Calculated properties

VCu8 (I4/mmm) by LDA -> calculated band gap 0.00 eV
low-temperature monoclinic barium bismuth oxide (P2₁/c), +3.6% shear, axes [010] and [100] by PBEsol -> mean distance to the nearest neighbour 2.257 Å, shortest distance from O to its first shell of neighbours 2.120 Å, longest distance from O to its first shell of neighbours 2.314 Å
Sn2PbBi2 (I4/mmm), on the lattice of Sn2HgBi2 by r²SCAN -> mean distance to the nearest neighbour 3.315 Å, mean distance from the Pb site to its 8 nearest neighbours 3.941 Å
AlGa₄InP₆ (Pmm2), ε_[001] = +1%, uniaxial by HSE06 -> calculated smallest direct gap 2.293 eV, hole mass (harmonic mean over directions) 0.260 m_e, energy relative to the unstrained cell 0.618 meV/atom, uniaxial stress, positive in tension 0.965 GPa
GaTaW₂ (Ama2) by PBEsol -> density of states within about 0.2 eV of the Fermi level 0.438 states/eV per atom
Ni₇Zn₃ (C2/m) by PBEsol -> mean distance from the Zn site to its 12 nearest neighbours 2.504 Å
Ge₂NiPd₂Pt (P-4m2) by r²SCAN -> volume 14.7 Å³/atom
Hf2Zr2RuRh3 (Cm) by HSE06 (remark: doubtful: it includes the strain energy of another functional's geometry) -> energy relative to the Amm2 order with 40% unlike pairs 18.23 meV/atom
B2 MnNi, ε_[001] = -2%, uniaxial by r²SCAN (remark: doubtful) -> energy relative to the unstrained cell 2.027 meV/atom
CGe₂Si (P3m1) by rev-vdW-DF2 -> volume 18.1 Å³/atom
BaBiF6 (R-3m) by r²SCAN -> calculated band gap 0.00 eV
MnB2 (P6/mmm), on the lattice of NbB2 by r²SCAN -> bulk modulus 63 GPa [experiment: unstrained MnB2 (P6/mmm): bulk modulus 169.9 GPa (powder, X-ray diffraction in a diamond anvil cell)]
Cr3FeS4 (I-42m) by PBEsol (remark: doubtful) -> lowest optical phonon at the zone centre (negative if imaginary) -80.99 cm⁻¹
WMo3S4Se2Te2 (P3m1) by r2SCAN+D3(BJ) -> volume 20.2 Å³/atom
hexagonal zinc telluride (P6₃mc), under biaxial strain of -2.4% in the (10-10) plane by DD-r2SCANH -> calculated band gap 2.32 eV [experiment: ZnTe (P63mc): band gap 2.3 eV (nanostructure, micro-photoluminescence of single nanowires at room temperature)]
NaPdSb (P6₃/mmc) by HSE06 -> calculated band gap 0.00 eV
O₁₂Pd₂SeSr₂Te (C2) by PBEsol (remark: without LO-TO splitting) -> highest zone-center phonon 668 cm-1
La₂MnO₄ (I4/mmm) by PBEsol -> density of states within about 0.2 eV of the Fermi level 0.331 states/eV per atom, spin polarisation near the Fermi level -62.25 %, largest spin moment on one atom 3.222 μB
NiRuSi₃Ti (Pm) by HSE06 -> calculated band gap 0.00 eV
BeMg4Se5 (I-4) by r²SCAN -> volume 24.1 Å³/atom
Au4In2Sn (R-3m) by rMS-RPBEl -> calculated band gap 0.00 eV
Ba2MoWO6 (Fm-3m) by r²SCAN -> lattice constant a 8.153 Å, density 7.972 g/cm³, mean distance to the nearest neighbour 2.168 Å
Fe₄MnPd₄Pt₃ (Pmmm), +4.5% shear, axes [100] and [010] by r²SCAN (remark: not the ground state) -> density of states within about 0.4 eV of the Fermi level 0.647 states/eV per atom, spin polarisation near the Fermi level -50.09 %, largest spin moment on one atom 3.958 μB
W2GaC (R3m) by PET-OMAD-S (machine-learned potential) -> volume 12.9 Å³/atom
ordered Zn₀.₇₅Hg₀.₂₅S₀.₂₅Se₀.₇₅ (Pm) by HSE06 -> volume 23.8 Å³/atom
Cr₂N₄NbW (P3m1), under biaxial strain of -0.8% in the (0001) plane by PBEsol+DMFT -> calculated band gap 0.00 eV
NSnZr₃ (Cmcm) by MACE-MPA-0 (machine-learned potential) (remark: without LO-TO splitting) -> highest zone-center phonon 405 cm-1
Mg₃S₅SeZn₃ (P1), ε_[100] = +1.2%, uniaxial by HSE06 -> calculated smallest direct gap 3.668 eV, energy relative to the unstrained cell 0.632 meV/atom, uniaxial stress, positive in tension 0.838 GPa
C₃H₁₂AlN (R3m), lattice parameters set to C₃H₁₂GaN values by HSE06+D3(BJ) -> electron effective mass 1.60 m_e
Pt₂Se₁₀Sn₂V (P-3m1) by r2SCAN+D3(BJ) (remark: doubtful: it includes the strain energy of another functional's geometry) -> formation energy -0.48 eV/atom
VPd7 (I4/mmm) by PBEsol -> lattice constant a 3.869 Å, lattice constant c 15.25 Å, density 11.58 g/cm³, mean distance to the nearest neighbour 2.678 Å
Cs2RhF5 (P4/mmm) by WC -> magnetic moment 0.02 μB/atom